| Compound | Symmetry | Case | Theory | Remark | Result | observed |
|---|---|---|---|---|---|---|
| CsInSe₃ | P2₁/c | - | PBEsol | - | ΔE_f -0.70 eV per atom | - |
| Ta₂O₅ | I4/mmm | - | PBE | - | mean atomic volume 19.3 A^3/atom | Ta2O5 (Pmmm): volume 12.73 Å³/atom (diffraction) |
| Ge₃As₄ | P6₃/m | - | r²SCAN | - | theoretical bandgap 0.00 eV | - |
| MgAl₂S₄ | Fd-3m | - | PBE | - | theoretical density 2.558 g/cm3; mean NN distance 2.433 Å; lattice parameter a 10.24 Å; average distance from the Mg site to its 4 nearest neighbors 2.429 Å | - |
| Ba3SrZr2O8 | Amm2 | +3% uniaxial strain along [001] | WC | - | theoretical bandgap 3.22 eV | - |
| L12 TiCo3 | Pm-3m | - | PBEsol | - | mean density of states in a window of roughly ±0.2 eV centred on E_F 1.324 states/eV per atom; mean Fermi velocity ⟨v_F⟩ 2.307 10⁵ m/s; DOS spin polarization near E_F -42.18 %; highest spin moment of any atom 0.914 Bohr magnetons | - |
| 3C-Ag | - | - | GFN1-xTB (tight binding) | - | bulk modulus 112 GPa | bulk modulus 105 GPa |
| Zn₆SSe₅ | Cm | - | Stillinger-Weber (force field) | - | mean atomic volume 22.3 A^3/atom | - |
| HfWN₂ | P-6m2 | - | PET-OMat-S (machine-learned potential) | - | ΔE_f -0.83 eV per atom | - |
| NaNbSe3 | R3c | - | r²SCAN | - | mean atomic volume 25.0 A^3/atom | - |
| Se | P3121 | - | LDA | - | theoretical bandgap 0.38 eV | band gap 1.8 eV (grey (trigonal)) |
| Hf₅NbN₆ | P2/m | - | PET-OMat-S (machine-learned potential) | - | mean atomic volume 11.6 A^3/atom | - |
| BaSrCa2Ti4O12 | I4/mmm | +3% biaxial strain in the (001) plane, other dimensions held | PBE0+D3(BJ)-ATM | - | theoretical direct band gap 3.924 eV | - |
| IrCo2Cu2Al10 | P4mm | +2% biaxial strain in the (001) plane | PBEsol | - | lattice parameter a 4.257 Å; cell length c 13.26 Å; theoretical density 4.887 g/cm3; mean NN distance 2.490 Å; distance from copper to the closest atom in its first coordination shell 2.507 Å; first-shell Cu bond distance (max.) 2.709 Å | - |
| Cd₃PbSe₄ | Amm2 | on the lattice of Cd3PbS4 | HSE06 | doubtful: a control may not isolate what it is meant to, or may not be quite as described | theoretical bandgap 0.31 eV | - |
| γ-TaNO | - | - | SevenNet-0 (machine-learned potential) | - | mean atomic volume 13.8 A^3/atom | volume 13.51 Å³/atom (diffraction) |